Ge2ZrTiO6 (space group I4mm, #107)
functional: MACE-MPA-0 (machine-learned potential)
volume: 14.2 Å³/atom

Al2InN3 (space group Cmc2_1, #36), +1.5% biaxial strain in the (001) plane
functional: MACE-MPA-0 (machine-learned potential)
volume: 12.4 Å³/atom

TiMoRu3Ir3 (space group P4mm)
functional: DFT (PBEsol)
volume: 14.0 Å³/atom

Cd5S4Se (space group R3m), +1.6% biaxial strain in the (10-10) plane
functional: Stillinger-Weber (force field)
volume: 26.0 Å³/atom

TiMoN (space group I4_1md, #109), +2.4% uniaxial strain along [100]
functional: DFT (PBEsol)
volume: 11.9 Å³/atom

SiO2 (space group Imma, #74), +0.8% biaxial strain in the (100) plane
functional: DFT (PBE)
volume: 19.2 Å³/atom
experiment: unstrained SiO2 (P3221): volume = 12.58 Å³/atom (298 K, diffraction)

ordered Ge0.5Si0.5O2 (space group P-42_1m, #113), at 2.5 GPa
functional: r2SCAN meta-GGA
volume: 8.5 Å³/atom

ordered Si0.5Sn0.5 (space group P3m1, #156), +2% biaxial strain in the (11-20) plane
functional: MACE-MPA-0 (machine-learned potential)
volume: 27.8 Å³/atom

NbN (space group Fm-3m)
functional: DFT (PBEsol)
volume: 10.5 Å³/atom
experiment: volume = 10.47 Å³/atom (diffraction)

GeSi2 (space group I-4m2, #119)
functional: DFT (PBEsol)
volume: 20.8 Å³/atom

BaI2 (space group P-3m1, #164)
functional: PBE+D3(BJ)
volume: 50.3 Å³/atom
experiment: BaI2 (Pnma): volume = 42.18 Å³/atom (diffraction)

Fe4O3F5 (space group Amm2, #38), -1.5% uniaxial strain along [010]
functional: DFT (PBE)
volume: 11.3 Å³/atom